[rev-vdW-DF2] Cr2OSeI2 (Pmm2): cell volume per atom = 23.7 Å³ per atom
[r2SCAN] BeHgZnTe3 (Cm): cell volume per atom = 28.4 Å³ per atom
[PBEsol] NaH2AlCO5 (Imma), uniaxially strained by +2% along [001], zero transverse strain: average electron effective mass = 0.56 m₀
[GFN1-xTB (tight binding)] Al4SbAs3 (P-43m): K0 = 68 GPa
[PBE] GeSiN2O (Cm), -2.4% (100) biaxial strain, out-of-plane dimension fixed: ⟨dNN⟩ = 1.719 Å, maximum first-shell bond length around germanium = 1.842 Å
[PBEsol] C54-titanium disilicide, +3% equibiaxial strain in (001): lattice constant a = 4.901 Å, lattice parameter b = 8.423 Å, lattice parameter c = 8.432 Å, mass density = 3.971 g/cm3, ⟨dNN⟩ = 2.534 Å, d_min(Ti–first shell) = 2.541 Å; vs experiment: TiSi2 (Fddd): a = 4.8, b = 8.27, c = 8.55 Å (quoted from Rosenkranz and Frommeyer, on the paper's own axes); unstrained TiSi2 (Fddd): density = 4 g/cm³ (300 K)
[PBEsol] ZrMoN2 (P-3m1), +1% equibiaxial strain in (0001): cell volume per atom = 11.0 Å³ per atom
[mBJ] calcite-type zinc carbonate, -3% equibiaxial strain in (10-10): calculated energy band gap = 6.06 eV
[LDA] CuZnO2 (P-4m2) (remark: doubtful): lattice parameter c = 8.800 Å
[PBEsol] cadmium fluoride, two-dimensional structure: average in-plane Young's modulus Y2D = 38.68 N/m
[PBE] ilmenite-type zinc metagermanate (R-3), -0.5% equibiaxial strain in (10-10): E_strain = 0.538 meV/atom, average in-plane normal stress (+ tensile, − compressive) = -1.437 GPa
[MACE-MPA-0 (machine-learned potential)] zinc metasilicate (Imm2), -2.4% equibiaxial strain in (100): cell volume per atom = 8.8 Å³ per atom; vs experiment: unstrained ZnSiO3 (C2/c): volume = 11.05 Å³/atom (diffraction)
[AM05+U] La2TiBiO6 (P4/mmm): net magnetic moment μ = 0.07 μB per atom
[PBE+D3] tetragonal lithium indium oxide, -1.2% equibiaxial strain in (001): cell volume per atom = 11.2 Å³ per atom
[MEAM (force field)] PtNi5 (P2/m), +0.75% uniaxial strain along [010]: cell volume per atom = 11.8 Å³ per atom
[r2SCAN] RuGa (Pm-3m), with the lattice vectors of CoGa: mean density of states in a window of roughly ±0.2 eV centred on EF = 0.686 states/eV per atom, Fermi-surface average of vF = 5.859 10⁵ m/s
[PBE] ZrSiC2 (P3m1): lowest zone-center optical phonon frequency (negative if imaginary) = 31.37 cm-1
[r2SCAN] Cu12Sn3Sb (Pmm2), -1.5% equibiaxial strain in (001) (remark: doubtful): E_strain = 3.393 meV/atom
[PBE] Sc4GeAlC2 (P-6m2), uniaxial strain ε = -3% along [0001]: average Poisson strain = 0.526 %
[PBEsol] Y2Ni2BiSb (R3m), -3% equibiaxial strain in (0001): cell volume per atom = 20.4 Å³ per atom
[MACE-MPA-0 (machine-learned potential)] PbSnSTe (Pmm2), +3% (001) biaxial strain, out-of-plane dimension fixed: E_strain = 13.84 meV/atom, average in-plane normal stress (+ tensile, − compressive) = 2.178 GPa
[r2SCAN] Rb2LiFe3F12 (C2/m): maximum spin magnetic moment on a single atom = 4.270 μB
[SevenNet-0 (machine-learned potential)] cadmium germanium nitride (P2_1/c): K0 = 113 GPa
[PBEsol] lithium osmate (R-3c), +3% equibiaxial strain in (10-10): cell volume per atom = 10.1 Å³ per atom